First-principles data

With r2SCAN+U, we obtain for ZnInTiF6 (C2/c, monoclinic) a magnetization M of 0.11 μB/atom.
Calculations on SrCuF6 (P-1, triclinic) with r²SCAN yield a largest local spin moment inside an integration sphere of 0.55 μB.
Calculations on YPt2CuSi2 (P-3m1, trigonal) with r²SCAN yield a Si-site V_zz of 2.88 ×10²¹ V/m² and an electric field gradient asymmetry η at the silicon nucleus of 0.00.
With r2SCAN+rVV10, we obtain for La3Ce2ThP6 (C2/m, monoclinic) a minimum Th–P interatomic distance of 2.93 Å, a minimum Ce–P interatomic distance of 2.96 Å and a minimum La–P interatomic distance of 3.01 Å.
Calculations on KCrP2Se7 (C2) with r2SCAN+rVV10 shifted to the HSE06 gap yield a static index of refraction (electronic only) of 2.56, a high-frequency relative permittivity of 6.56, a refractive index at a wavelength of 589 nm of 2.88, a long-wavelength birefringence of 0.216, a birefringence at 589 nm of 0.368 and a photon energy hν at the 1 per micron onset of direct absorption of 2.40 eV.
With r2SCAN+U, we obtain for TlFeTc2O8 (P-1, triclinic) a saturation magnetic polarisation J_s of 0.17 T and a degree of spin polarisation at the Fermi energy of -100 %.
Calculations on Sr6Ca2Mn3Fe5O24 (P2) with HSE06 yield a highest Fe on-site moment magnitude within atom-centered spheres of 3.57 μB and a highest Mn on-site moment magnitude within atom-centered spheres of 2.76 μB.
Calculations on Sc2RhPd (P4/mmm, tetragonal) with r²SCAN yield an interband ε_2 at 3 eV of 5.5 and an interband ε_2 at 5 eV of 13.
With r2SCAN+rVV10 shifted to the HSE06 gap, we obtain for ordered Cs1.5Na1.5Bi (P3m1, trigonal) a static index of refraction (electronic only) of 2.93, a high-frequency relative permittivity of 8.58, a refractive index at a wavelength of 589 nm of 2.33, a long-wavelength birefringence of 0.136, a birefringence at 589 nm of 0.274 and a photon energy hν at the 1 per micron onset of direct absorption of 0.70 eV.
With r²SCAN, we obtain for AgZnGa (I4mm, tetragonal) a position of the reflectivity dip of 430 nm and a minimum reflectance of the dip of 72 %.
Calculations on TiCoNi2 (I4/mmm, tetragonal) with r²SCAN yield a worst-axis resistivity scaling figure of merit ρ_0 × λ of 15.6 ×10⁻¹⁶ Ω m² and a current spin polarization of 16 %.
With r2SCAN+U, we obtain for SrCa3Mn2O8 (P4mm, tetragonal) a ∂E_g/∂p of 28.8 meV/GPa, a computed V(dE_g/dV) of -4.39 eV, a computed direct-gap volume deformation potential a_V of -4.39 eV, a logarithmic volume derivative of the magnetic moment of 0.40 and a B of 152 GPa.
With r2SCAN+U, we obtain for Cu3TiCl2F6 (C2/m, monoclinic) a minimum Ti–F interatomic distance of 1.84 Å, a minimum Cu–F interatomic distance of 1.95 Å and a minimum Cu–Cl interatomic distance of 2.15 Å.
Calculations on Ba2AmSnO6 (Fm-3m, cubic) with r²SCAN yield a computed smallest valence-to-conduction band separation at the same k-point of 0.89 eV and a bandgap calculated with spin–orbit coupling (SOC) of 0.64 eV.
With r2SCAN+rVV10, we obtain for C12H17NS (P2_1, monoclinic) a S NQCC (absolute value) of 41.8 MHz and a highest S NQR frequency of 22.3 MHz.
Calculations on ordered Cr2Ga0.5Al0.5 (Cmmm, orthorhombic) with r²SCAN yield a volume of 13.4 Å^3/atom.
Calculations on Sr2CaZn (P4/mmm) with r²SCAN yield a minimum Sr–Zn interatomic distance of 3.36 Å and a minimum Ca–Ca interatomic distance of 3.95 Å.
Calculations on CaAg5In2 (Immm, orthorhombic) with r²SCAN yield an In NQCC (absolute value) of 187 MHz and a highest In NQR frequency of 28.5 MHz.
Calculations on BaGeTeO6 (P-6c2, hexagonal) with r2SCAN shifted to the HSE06 gap yield a photon energy hν at the 1 per micron onset of direct absorption of 5.61 eV, a computed absorption onset relative to the band gap of 0.66 eV, a photon energy hν at the 10 per micron onset of direct absorption of 5.90 eV, an optical absorption coefficient for vertical transitions at a wavelength of 589 nm of 0.00 per μm and an ideal solar conversion efficiency of a 0.5 micron thick PV cell without phonon-assisted absorption of 0.0 %.
With r²SCAN, we obtain for SrYAuS3 (Cmcm, orthorhombic) an E_f of -1.78 eV per atom.
Calculations on NdUBr6 (Amm2, orthorhombic) with r2SCAN+rVV10 yield a volume of 29.9 Å^3/atom.
Calculations on ZnSeO4 (Pnma, orthorhombic) with r2SCAN shifted to the HSE06 gap yield a static index of refraction (electronic only) of 1.80, a high-frequency relative permittivity of 3.24, a refractive index at a wavelength of 589 nm of 1.83, a long-wavelength birefringence of 0.027, a birefringence at 589 nm of 0.026 and an Abbe value of 45.
With r²SCAN, we obtain for Co3Ir7 (C2/m, monoclinic) a size of the spin moment per cobalt atom with spin-orbit interaction included of 1.92 μB.
Calculations on Zn3TeO6 (R-3, rhombohedral) with r²SCAN yield a volume of 11.2 Å^3/atom. In experiments on Zn3TeO6 (C2/c), the volume is 11.32 Å³/atom (293 K, diffraction).
Calculations on SrNiN3 (C2/m, monoclinic) with r²SCAN yield a Sr-site V_zz of -4.76 ×10²¹ V/m², an electric field gradient asymmetry η at the strontium nucleus of 0.11, a Sr NQCC (absolute value) of 35.1 MHz, a highest Sr NQR frequency of 5.84 MHz, a Ni-site V_zz of 7.26 ×10²¹ V/m² and an electric field gradient asymmetry η at the nickel nucleus of 0.36.
Calculations on In3(BF4)F2 (Cmcm) with r2SCAN+rVV10 yield an energy above the hull (EAH) of 74 meV/atom, a cohesive energy per atom of 4.28 eV per atom and a mass per unit volume of 4.19 g cm⁻³.
Calculations on Sr3Pt4Ge2 (C2/m, monoclinic) with r²SCAN yield a reflectance at 450 nm of 45 %, a reflectance at 550 nm of 46 %, a reflectance at 633 nm of 48 % and a reflectance at 650 nm of 48 %.
Calculations on Ca2IrCuAl4 (Amm2, orthorhombic) with r²SCAN yield a free-carrier plasma energy without interband screening of 4.16 eV, a minimum Drude plasma frequency over polarization directions of 3.44 eV, a lowest plasmon frequency of 14.35 eV, a localized surface plasmon resonance quality factor −ε_1/ε_2 at 633 nm of 0.32, a total solar absorptance of an opaque surface of 40 % and a daylight transmittance of a 10 nm film of 36 %.
With r²SCAN, we obtain for Y2Cu2Sb (P4/mbm, tetragonal) a 5p-projected electron count per Sb site in the occupied bands of 3.9 and an occupied Sb 5p band center relative to the Fermi level of -3.29 eV.
Calculations on LaNiAgSn2 (P4/nmm, tetragonal) with r²SCAN yield a ħω_p of 4.39 eV, a square root of the mean-square Fermi velocity of 6.39 ×10⁵ m/s, a ρ_0 × λ of 17.3 ×10⁻¹⁶ Ω m², a minimum plasma frequency of 3.43 eV, a max. plasma freq. of 4.80 eV and a ρλ product along the best axis of 14.5 ×10⁻¹⁶ Ω m².
With r²SCAN, we obtain for CaLa2Cu3 (P4/mmm, tetragonal) a minimum La–Cu interatomic distance of 3.09 Å and a minimum Ca–Cu interatomic distance of 3.15 Å.
With HSE06, we obtain for Ce(H2PO2)3·H2O (P-1, triclinic) a computed smallest valence-to-conduction band separation at the same k-point of 4.58 eV.